Simulation summary

Hf2N2S (space group P-3m1) | DFT (LDA) | calculated minimum direct band gap: 1.848 eV
Pb2SSe, sheet, +1% uniaxial strain in its plane, at right angles to a shortest lattice vector | DFT-PBE (remark: doubtful) | EA: 3.0 eV
GeN4Si2 (space group Cc), biaxial ε_∥ = -2.25%, (001) plane | mBJ | calculated band-gap energy: 4.9 eV
beta-BFe | DFT (LDA) | net magnetization: 0.6 μB per atom [measured: saturation moment per atom 0.56 μB (extrapolated to 0 K)]
CsSrI3 (cesium strontium iodide) (space group Pm-3m) | PET-OMat-S (machine-learned potential) | longitudinal wave speed c_L in a polycrystal: 2.318 km/s | isotropic aggregate V_S: 1.189 km/s | Debye temperature derived from elastic moduli: 104.7 K
CrLi6O8Si (space group Pm) | PET-OMAD-S (machine-learned potential) | lowest zone-center optical phonon frequency (negative if imaginary): 145.5 cm^-1
Bi8Se9 (space group R-3m) | rVV10 | formation enthalpy: -0.3 eV per atom [measured: formation enthalpy -500 kJ/mol (powder, 298 K, EMF of concentration cells)]
intermetallic NiFe (space group Pm-3m) | PW91 | net magnetization: 1.7 μB per atom [measured: NiFe (alloy, Fm-3m): saturation moment per atom 1.64 μB (magnetic induction)]